Calculated properties

With r2SCAN, we obtain for Hf7W2C8 (P-3m1) (no spin) a volume of 12.4 Å^3/atom.
Calculations on CsBi2GaO5 (C2/m) with r2SCAN yield a volume of 19.4 Å^3/atom.
Experimentally, (C12H8Cl)Cl (P-1) has a volume of 10.75 Å³/atom (125 K, diffraction). Calculations on (C12H8Cl)Cl (P-1) with HSE06+D3 yield a volume of 10.8 Å^3/atom.
Calculations on cubic Cs3Sb (Fm-3m) with HSEsol yield a volume of 46.2 Å^3/atom.
Calculations on Hf11Ge5O32 (P-4) with HSE06 yield a volume of 10.7 Å^3/atom.
Calculations on La2IrO6 (P-3) with r2SCAN yield a volume of 12.5 Å^3/atom.
Experimentally, KAsF6 (R-3) has a volume of 14.17 Å³/atom (291 K, diffraction). With HSE06, we obtain for KAsF6 (P-31c) a volume of 18.4 Å^3/atom.
With r2SCAN, we obtain for CoNiAl2 (P4/mmm) a volume of 11.7 Å^3/atom.
With r2SCAN, we obtain for CsFe(CO3)2 (P-3) a volume of 14.9 Å^3/atom.
With r2SCAN+U, we obtain for CsCrF3 (I4/mcm) a volume of 16.9 Å^3/atom.
With r2SCAN+rVV10, we obtain for Na2CdS2 (Pbcn) a volume of 23.4 Å^3/atom.
With r2SCAN, we obtain for V5IrSi2 (Pmmm) a volume of 12.8 Å^3/atom.
As measured, TiCl3 (R-3) has a volume of 24.04 Å³/atom (diffraction). Calculations on TiCl3 (P6_3/mcm) with PBE yield a volume of 31.3 Å^3/atom.
Experiment gives RbCdGeAs2 (P-1) a volume of 27.30 Å³/atom (173 K, diffraction). Calculations on RbCdGeAs2 (P-1) with r2SCAN yield a volume of 28.1 Å^3/atom.
With r2SCAN, we obtain for TlSbF6 (R-3) a volume of 16.1 Å^3/atom.
Calculations on Si2OF6 (R-3) with r2SCAN yield a volume of 14.0 Å^3/atom.
Calculations on CaFe6P4 (Amm2) with r2SCAN yield a volume of 12.6 Å^3/atom.
Measurements on RbBiF6 (R-3) find a volume of 16.93 Å³/atom (diffraction). Calculations on RbBiF6 (P4_3) with r2SCAN yield a volume of 18.5 Å^3/atom.
Calculations on CaLa3Co3C3 (Amm2) with r2SCAN yield a volume of 20.7 Å^3/atom.
Calculations on La2HfO4Te (P4/mmm) with PBE yield a volume of 17.7 Å^3/atom.
Calculations on Cs9I4Cl5 (I4/mmm) with PBE yield a volume of 82.9 Å^3/atom.
With r2SCAN, we obtain for Rb3Hg2F7 (I4/mmm) a volume of 19.7 Å^3/atom.
Calculations on KPbIO6 (P312) with r2SCAN yield a volume of 16.8 Å^3/atom.
In the lab, Na2PtO2 (Immm) shows a volume of 13.71 Å³/atom (diffraction). With PBE, we obtain for Na2PtO2 (Immm) a volume of 13.8 Å^3/atom.
When Bi3O4Br (Pnna) is measured, the volume is 19.23 Å³/atom (diffraction). Calculations on Bi3O4Br (P4/mmm) with r2SCAN+rVV10 yield a volume of 17.9 Å^3/atom.
Calculations on CoPtS2Br2 (R-3m) with r2SCAN+rVV10 yield a volume of 21.5 Å^3/atom.
Calculations on P2SeSBr4 (P1) with r2SCAN+D4 yield a volume of 32.7 Å^3/atom.
Calculations on CdAs2P2 (P2_1/c) with r2SCAN yield a volume of 22.8 Å^3/atom.
With r2SCAN, we obtain for TlTi2F7 (I4/mmm) a volume of 13.4 Å^3/atom.
With r2SCAN+rVV10, we obtain for Cs2Ba3S4 (C2/m) a volume of 40.0 Å^3/atom.
Calculations on Rb13Fe4O17 (P1) with HSE06 yield a volume of 20.8 Å^3/atom.
Calculations on Co2I3Cl (I4_1/acd) with r2SCAN+rVV10 yield a volume of 34.5 Å^3/atom.